Zn3AsCl3 [Pm] / WC / average volume per atom 25.1 Å^3/atom
MgHg2S3 [No. 9], +3.6% uniaxial strain parallel to [010] / r2SCAN / average volume per atom 25.0 Å^3/atom
MgCdSTe [R3m] / AFQMC / cohesive energy 3.006 eV atom⁻¹
lithium thioindate (LiInS2) [No. 160] / r2SCAN / average volume per atom 22.9 Å^3/atom; vs expt.: LiInS2 (Pna21): volume 22.43 Å³/atom (diffraction)
cesium dichlorobromide (CsBrCl2) [No. 166] / TPSS / average volume per atom 37.5 Å^3/atom
La2Ni3Ge [No. 166] / PET-OMat-S (machine-learned potential) / average volume per atom 17.6 Å^3/atom
strontium oxide (SrO) [No. 194], starting from the wurtzite structure / LDA / lowest optical phonon frequency at Γ (imaginary shown as negative) 125.0 cm^-1 / average ε∞ 3.450 / orientationally averaged refractive index in the long-wavelength limit 1.857 / optical birefringence (extraordinary minus ordinary) 0.015; vs expt.: SrO (NaCl type, Fm-3m): electronic permittivity 3.31; SrO (rock-salt, Fm-3m): refractive index 1.88 (at 535 nm)
Si2GeSn [No. 156], under an applied pressure of 1.5 GPa / r2SCAN / change in cell volume -1.989 %
CsRbLi2Zn2O4 [C222], +2% uniaxial strain along [001] / DSH / calculated band gap Eg 5.65 eV
Cd2Hg3Se5 [No. 160] / HISS / calculated band gap Eg 0.70 eV
Ca3MgN [No. 221], fixed Sr3MgN cell / PBEsol / calculated band gap Eg 0.00 eV
rock salt yttrium nitride [No. 225], shear strain of +1.2% between the [001] and [110] directions / HSE06 (remark: without LO-TO splitting) / ω_max(Γ) 206 cm^-1
Li2ZnSi [F-43m] / HLE16 / electron band mass 0.40 m0
YAgSSe [No. 35] / PBEsol / average volume per atom 22.2 Å^3/atom
Sr3Ti2ZrO9 [No. 164], (0001) in-plane biaxial strain of +2.4% / PBEsol (remark: without LO-TO splitting) / ω_max(Γ) 803 cm^-1
FrScTe2 [No. 194] / HSE06 / lowest optical phonon frequency at Γ (imaginary shown as negative) 28.85 cm^-1